Computed values

At the rev-vdW-DF2 level, a neutral Nb-on-W antisite (site 2 of 2) in NbW2MoS8 [P3m1] (36-atom cell) shows an electronic density of states near the Fermi level (within about 0.4 eV) of 0.265 states/eV per atom.

At the rev-vdW-DF2 level, Bi3S2Sb3Se4 [P3m1] shows an electronic density of states near the Fermi level (within about 0.4 eV) of 0.176 states/eV per atom.

At the LDA+SOC level, a neutral vacancy on the aluminum sublattice (V_Al) in AgAl [R-3m] (supercell of 32 atoms) shows an electronic density of states near the Fermi level (within about 0.4 eV) of 0.360 states/eV per atom.

According to DFT (PBEsol), a neutral phosphorus antisite on the boron site (P_B) in AsBGaP [P3m1] (supercell of 36 atoms) has an electronic density of states near the Fermi level (within about 0.4 eV) of 0.160 states/eV per atom.

At the DFT (PBE) level, aluminum at the silicon position (Al_Si) in HfMoSi [Pnma] (25% Al-doped) shows an electronic density of states near the Fermi level (within about 0.4 eV) of 0.361 states/eV per atom.

According to DFT (PBEsol), Pd2AuAg [P2/m] has an electronic density of states near the Fermi level (within about 0.4 eV) of 0.567 states/eV per atom.

According to r2SCAN meta-GGA, bismuth at the sulfur position (Bi_S) in Cd3S2Se [P-3m1] (25% Bi-doped) has an electronic density of states near the Fermi level (within about 0.4 eV) of 0.113 states/eV per atom.

According to DFT (PBE), B4CoFeNi2 [Pm] has an electronic density of states near the Fermi level (within about 0.4 eV) of 0.390 states/eV per atom.

According to DFT (PBE), GeSi5W3 [Imm2] has an electronic density of states near the Fermi level (within about 0.4 eV) of 0.162 states/eV per atom.

At the LAK level, oxygen at the nitrogen position (O_N) (next to 2 Mo and 4 Ta) in MoN2Ta [Pmm2] (12.5% O-doped) shows an electronic density of states near the Fermi level (within about 0.4 eV) of 0.387 states/eV per atom.

At the DFT (PBEsol) level, Zr3CN [R-3] shows an electronic density of states near the Fermi level (within about 0.4 eV) of 0.596 states/eV per atom.

According to rev-vdW-DF2, a neutral zirconium vacancy (V_Zr) (14-fold site) in omega-zirconium (supercell of 36 atoms) has an electronic density of states near the Fermi level (within about 0.4 eV) of 1.141 states/eV per atom.

At the DFT (PBEsol) level, niobium [Im-3m] shows an electronic density of states near the Fermi level (within about 0.4 eV) of 1.352 states/eV per atom, a polarization-averaged intraband plasma energy of 9.440 eV and a mean ρ0 × λ over crystal directions of 3.826 10⁻¹⁶ Ω m². Experimentally, Nb (Im-3m) has a plasma energy of 7.21 eV (from infrared Drude fit, optical) and a product of resistivity and mean free path of 3.7 10⁻¹⁶ Ω m² (the empirical constant of Goodman and Kuhn).

At the rSCAN level, C3Ta2Ti [Immm] shows an electronic density of states near the Fermi level (within about 0.4 eV) of 0.283 states/eV per atom.

At the r2SCAN meta-GGA level, scandium at the hafnium position (Sc_Hf) in C3HfTi2 [P-3m1] (on 1 of 4 sublattice sites) shows an electronic density of states near the Fermi level (within about 0.4 eV) of 0.154 states/eV per atom.

According to DFT (PBEsol), neutral boron in an interstitial position (B_i) in CInZr2 MAX phase (supercell of 32 atoms) has an electronic density of states near the Fermi level (within about 0.4 eV) of 0.341 states/eV per atom.